Simulation summary

Compound  Space group  Case  Functional  Remark  Result  experimental value
InAl2N3  #38  -  HSE06  -  volume 11.5 Å³/atom  -
MoFeIr2  #123  +2.4% [001] uniaxial strain, lateral dimensions fixed  MACE-MPA-0 (machine-learned potential)  -  E_strain 12.24 meV/atom; axial stress under uniaxial loading (tensile positive) 11.35 GPa  -
Ag3Cu5  #10  +3% (001) biaxial strain, out-of-plane dimension fixed  HLE17  doubtful: the k-mesh, or the interpolation on it, may be too coarse  DOS within ~0.2 eV of EF 0.267 states/eV per atom  -
Mg5Zr4  #139  biaxially strained by +2% in the (110) plane  r2SCAN  -  volume 23.2 Å³/atom  -
PtSn4-type IrSn4  -  biaxially strained by -3.6% in the (010) plane  PBEsol  -  E_strain 33.46 meV/atom; mean in-plane stress σ∥ (positive = tensile) -6.998 GPa  -
Cd5Se4Te  #160  -  GW (G₀W₀@r2SCAN)  -  theoretical band gap 0.99 eV  CdSe0.8Te0.2 (alloy, P63mc): band gap 1.56 eV (film, optical absorption)
Cd3MgS3Se  #38  -  LDA  -  conduction-band effective mass 0.13 m_0  -
BaMn3O6  #12  -  PBE+U  -  volume 12.3 Å³/atom  -
PdCu2Al  P4/mmm  -  HSE06  doubtful: it includes the strain energy of another functional's geometry  formation energy from the elements -0.48 eV/atom  -
manganese aluminum boride MAB phase  #65  biaxially strained by +2.4% in the (100) plane  HSE06  doubtful: the cells may be in different spin or electronic states, so their differences needn't come from the stated change  DOS within ~0.2 eV of EF 0.261 states/eV per atom; spin polarization near the Fermi level -49.94 %; largest on-site spin moment 1.232 μB; E_strain 22.27 meV/atom; mean in-plane stress σ∥ (positive = tensile) 3.699 GPa  unstrained Mn2AlB2 (Cmmm): ordered moment 0.71 μB (for Mn, 1.6 K, neutron powder diffraction)
monoclinic gallium(III) selenide  -  -  HSE06  -  theoretical direct band gap 2.119 eV  band gap 1.98 eV (β, 300 K, electrical)
Ni2GeSi  P21/m  -  LAK  -  DOS within ~0.2 eV of EF 0.260 states/eV per atom  -
C14H8Se2  #61  at 4 GPa  LDA  -  hole conductivity effective mass (directional harmonic mean) 1.021 m_0  -
Cu2CdSnS2Se2  #5  -  PBEsol  -  formation energy from the elements -0.38 eV/atom  -
Rb2CdPbTe4  I-42m  -  WC  doubtful: it includes the strain energy of another functional's geometry  formation energy from the elements -0.54 eV/atom  -
Pb2Hg3SnS6  #156  -  M06-SX  doubtful: the gap is so narrow that the bands may be crossed or inverted  theoretical band gap 0.12 eV  -